Simulation summary

wurtzite cadmium(II) sulfide by PBE+D3(BJ) => volume per atom 25.3 Å³/atom [experiment: volume = 25.12 Å³/atom (diffraction)]
tetragonal strontium aluminum niobate [P4/mmm, #123] by HSE06@PBE => calculated minimum direct band gap 3.129 eV
monoclinic InGa₃O₆ (indium gallium oxide) [Cm, #8], +2% equibiaxial strain in (010) by GGA-PBEsol => calculated bandgap energy 1.62 eV [experiment: (In0.25Ga0.75)2O3 (alloy): band gap = 4.55 eV (PLD film)]
hexagonal boron nitride [P6̄m2, #187], +1.5% equibiaxial strain in (0001) by DFT-LDA (remark: doubtful) => conduction-band effective mass 0.80 m0
orthorhombic VWO₅ (vanadium tungsten oxide) [Amm2, #38] by GGA-PBEsol => total magnetic moment per atom 0.11 μ_B/atom
trigonal magnesium tin nitride [P3m1, #156] by MACE-MPA-0 (machine-learned potential) => wavenumber of the lowest-lying optical phonon at the Brillouin zone centre (negative if imaginary) 115.3 cm⁻¹
rhombohedral MnFe₂Co intermetallic [R3̄m, #166] by MEAM (force field) => volume per atom 11.8 Å³/atom
Re2SeTe3 [P21/m] by optB88-vdW => volume per atom 25.8 Å³/atom